DFT results

Q: What does DFT-r2SCAN give for a (010)-oriented surface of LaRu in Cmcm (remark: on (010), C next to La, H to Ru)?
A: The r2SCAN dissociative adsorption energy of CH₄ (adjacent fragments) is -0.52 eV.

Q: What does band alignment (HSE06, as a correction to r2SCAN+rVV10) give for a (102̄)-oriented surface of SbAs₃Se₆ in P2₁/m?
A: The lesser of the H₂ and O₂ evolution margins in neutral water at the lowest-energy facet with the HSE06 hybrid functional is -0.22 eV.

Task: estimate the DFT-r2SCAN result for In₃Zr₉N₁₀ in R3̄m.
Answer: atomic volume 14 Å³ per atom

Task: estimate the DFT-r2SCAN result for MoSi in P4/nmm.
Answer: root-mean-square band velocity at EF 5.23 10⁵ m/s, intraband plasma frequency for a-axis polarisation 4.00 eV, plasma frequency along the b axis 4.00 eV and Drude plasma frequency for E ∥ c 3.46 eV

Q: What does DFT-HSE06 give for La2HfO5 in Pnma?
A: The calculated minimum direct band gap is 5.30 eV.

Task: estimate the LAK result for Be₁₁Al₂Si₁₁P₂₄ in P1 (spin polarisation off).
Answer: calculated density 2.42 g cm⁻³

Task: estimate the r2SCAN+rVV10 result for BaSr₃Te₂Se₂ in P4/nmm.
Answer: ΔE vs. competing phases 36 meV per atom

Task: estimate the DFT-HSE06 result for SrBe3O4 in P-62c.
Answer: smallest HSE06 direct gap between the first and second conduction bands near the band edge (up to 5 eV) 0.65 eV

Q: What does evGW0 give for HgZn₁₁Ga₄S₁₆Cl₄ in P4̄?
A: The calculated E_gap is 3.6 eV.

Q: What does DFT-HSE06 give for Cs2ZrW3O12 in P4332?
A: The calculated E_gap is 4.5 eV.
As measured, CsZr0.5W1.5O6 (alloy, Fd-3m) has a band gap of 3.5 eV (diffuse reflectance).

Task: estimate the r2SCAN+rVV10 result for K₂CdTe₂ in Ibam.
Answer: enthalpy of formation -1.0 eV atom⁻¹

Task: estimate the r2SCAN+U result for alpha-Sr2VO4 in I4/mmm.
Answer: enthalpy of formation -3.0 eV atom⁻¹

Q: What does DFT-r2SCAN give for a (0001)-oriented surface of Zr₂Pt₂N in P3̄m1?
A: The surface energy is 1.2 J/m2.

Q: What does DFT-r2SCAN give for a (123̄2)-oriented surface of Mg₁₅AlTe₈Se₈ in R3m (remark: perhaps lowered by a distortion)?
A: The surface energy is 0.6 J/m2.

Task: estimate the r2SCANh result for Mg₅HfNb₅O₁₈(BO₃) in Cc (spin polarisation off).
Answer: atomic volume 13 Å³ per atom

Q: What does DFT-HSE06 give for CuZn₂ScO₄ in P3̄m1?
A: The calculated minimum direct band gap is 3.50 eV.

Q: What does DFT-r2SCAN give for CuTe in P-3m1?
A: The calculated density is 6.42 g cm⁻³, the ΔE vs. competing phases is 10 meV per atom, the E_coh is 3.16 eV atom⁻¹ and the N(EF) is 0.47 per eV per atom.
As measured, CuTe (Pmmn) has a cohesive energy of 578 kJ/mol (heats of formation). As measured, CuTe (vulcanite, Pmmn) has a density of 7.1 g/cm³ (calculated from unit cell, X-ray).

Task: estimate the DFT-r2SCAN result for Ni4Ga3Al in Im-3m.
Answer: magnetization M 0.0 μ_B/atom

Q: What does DFT-r2SCAN give for a (110)-oriented surface of Li₂Ga₂TiGeO₈ in P222₁?
A: The surface energy is 1.1 J/m2.

Task: estimate the DFT-r2SCAN result for CaGa₆ in P4/mmm.
Answer: calculated E_gap 0.0 eV

Q: What does DFT-r2SCAN give for Mg₃In₂₈CrN₃₂ in P3m1?
A: The calculated density is 6.47 g cm⁻³, the ΔE vs. competing phases is 29 meV per atom and the E_coh is 3.75 eV atom⁻¹.

Task: estimate the DFT-HSE06 result for CsBa₄CuTa₂Nb₄O₂₀ in Pm.
Answer: calculated E_gap 2.0 eV

Q: What does r2SCAN+rVV10 give for Sr₁₂Ca₄BiAs₃Te₁₀ in R3̄m?
A: The atomic volume is 35 Å³ per atom.

Task: estimate the HSE06+D3 result for ScZnAsS in R3m.
Answer: enthalpy of formation -1.2 eV atom⁻¹

Q: What does DFT-r2SCAN give for NbB₂ (niobium diboride) in P3̄m1?
A: The calculated density is 6.38 g cm⁻³, the ΔE vs. competing phases is 250 meV per atom, the E_coh is 6.78 eV atom⁻¹ and the N(EF) is 0.32 per eV per atom.
Experiment gives NbB2 (P6/mmm) a cohesive energy of 480.3 kcal/mol, or 6.943 eV per atom (derived from the formation enthalpy). Experiment gives NbB2 (hexagonal, P6/mmm) a density of 6.98 g/cm³.

Q: What does DFT-r2SCAN give for W3B2C2 in P-6m2?
A: The shear modulus G is 247 GPa and the elastic modulus is 609 GPa.

Task: estimate the DFT-HSE06 result for Sr₃Al₂Hf₂SiO₁₂ in I4₁/acd.
Answer: calculated E_gap 5.8 eV

Task: estimate the DFT-r2SCAN result for NiMnO₂ in R3̄m.
Answer: atomic volume 10 Å³ per atom

Task: estimate the DFT-r2SCAN result for Mg₃Cu₂ in P4/mbm.
Answer: shear modulus G 38 GPa and elastic modulus 95 GPa

Q: What does DFT-PBEsol give for TaPt₅Zn in P4/mmm?
A: The incompressibility is 222 GPa.

Task: estimate the r2SCAN+rVV10 result for a (0001)-oriented surface of In₂SeS in P3m1 (remark: from the mean of two unlike faces).
Answer: electron affinity χ from a semilocal functional 4.42 eV and semilocal ionisation potential IP = E_vac − EV 5.06 eV

Task: estimate the r2SCANh result for CaCoSc₂SbI₄ in R3m.
Answer: magnetization M 0.0 μ_B/atom